First-principles data

Crystal; Symmetry; System; Functional; Remark; Result; expt.
orthorhombic InGa3Sb2As2; Amm2; -; LDA; -; volume per atom 26.3 Å³/atom; -
cubic TaMnIrAl; F-43m; -; LDA; -; heat of formation -0.58 eV per atom; -
SrO2; I4/mmm; -; r2SCAN; -; direction-averaged hole mass m_h (harmonic mean) 2.427 m₀; -
NaIn2; I4/mmm; -; MACE-MPA-0 (machine-learned potential); -; "polycrystalline shear modulus in the Voigt-Reuss-Hill approximation 9.06 GPa; VRH Young's modulus 24.01 GPa; single-crystal elastic constant C11 35.84 GPa; single-crystal elastic constant C12 14.05 GPa; single-crystal elastic constant C13 18.45 GPa; single-crystal elastic constant C33 33.05 GPa"; -
W2HfSnTe8; C2/m; -; PBEsol; -; volume per atom 28.6 Å³/atom; -
rhombohedral GaAl3O6; R3; [0001] axis strained by +3%, remaining dimensions unchanged; PBEsol; -; "average nearest-neighbor distance ⟨d_NN⟩ 1.890 Å; minimum distance from Ga to its nearest neighbors 1.927 Å; maximum first-shell bond length around gallium 2.114 Å"; -
Zr3Si3N8; P-6; -; PBE; -; volume per atom 13.8 Å³/atom; -
monoclinic Pb2P2O7; P21/c; +4.5% (001) biaxial strain, out-of-plane dimension fixed; PBEsol; doubtful; average electron effective mass 1.06 m₀; -
TaSSe; -; sheet, +1% biaxial strain in its plane; r2SCAN; -; computed band-gap energy 0.00 eV; -
tetragonal KLaTi2O6; P4/mmm; -1.5% (100) biaxial strain; PBE; -; computed band-gap energy 1.83 eV; -
AlCu; P-6m2; +1% uniaxial strain along [1-100]; EAM (force field); -; volume per atom 12.9 Å³/atom; unstrained AlCu (C2/m): volume 14.03 Å³/atom (diffraction)
monoclinic AlGa3As4; Pm; -; LDA; -; volume per atom 22.3 Å³/atom; -
Ta2PbSiGe4; P-42m; +1% biaxial strain in the (001) plane; PBE; -; "a 6.053 Å; c lattice constant 5.875 Å; mass per unit volume 6.847 g/cm3; average nearest-neighbor distance ⟨d_NN⟩ 2.528 Å; minimum distance from Pb to its nearest neighbors 2.873 Å; maximum first-shell bond length around lead 2.873 Å"; -
cubic TaB; Fm-3m; -; WC; without LO-TO splitting; maximum zone-center phonon frequency (no LO-TO splitting) 602 cm^-1; -
Ba2H3NS6; P-62m; -; PBE; -; direction-averaged hole mass m_h (harmonic mean) 4.180 m₀; -
NbO2; P63/mmc; -; optB88-vdW; -; volume per atom 12.4 Å³/atom; NbO2 (I41/a): volume 11.71 Å³/atom (diffraction)
WMo3Te8; Pm; -0.5% uniaxial strain along [010]; PBE+D3(BJ); -; "maximum first-shell bond length around molybdenum 2.877 Å; mean transverse normal strain 0.160 %"; -
rhombohedral In2GaAlO6; R3; -; PBE; -; "a 5.227 Å; c lattice constant 14.22 Å; mass per unit volume 6.251 g/cm3; average nearest-neighbor distance ⟨d_NN⟩ 1.983 Å"; -
tetragonal Mg6Zn2BN; P4/mmm; -; MACE-MPA-0 (machine-learned potential); -; "polycrystalline shear modulus in the Voigt-Reuss-Hill approximation 30.16 GPa; VRH Young's modulus 76.53 GPa; single-crystal elastic constant C11 114.4 GPa; single-crystal elastic constant C12 22.97 GPa; single-crystal elastic constant C13 24.90 GPa; single-crystal elastic constant C33 122.7 GPa"; -
cubic Nb3Sn; Pm-3m; at 3 GPa; LDA; -; "DOS within ~0.2 eV of E_F 1.009 states/eV per atom; avg. Fermi velocity v_F 3.095 10⁵ m/s"; -
tetragonal LaNiBN; P4/nmm; +0.8% (110) biaxial strain; r2SCAN; -; volume per atom 13.1 Å³/atom; unstrained LaNiBN (P4/nmm): volume 13.29 Å³/atom (diffraction)
tetragonal Sr2ZrVO6; P4/mmm; +3% (001) biaxial strain; PBEsol; doubtful: it includes the strain energy of another functional's geometry; elastic strain energy 39.05 meV atom⁻¹; -
Ge5SiN8; R-3m; -; PET-OMat-S+D3(BJ) (machine-learned potential); without LO-TO splitting; maximum zone-center phonon frequency (no LO-TO splitting) 836 cm^-1; -
cubic ThB12; Fm-3m; at 5 GPa; PBEsol; without LO-TO splitting; maximum zone-center phonon frequency (no LO-TO splitting) 996 cm^-1; -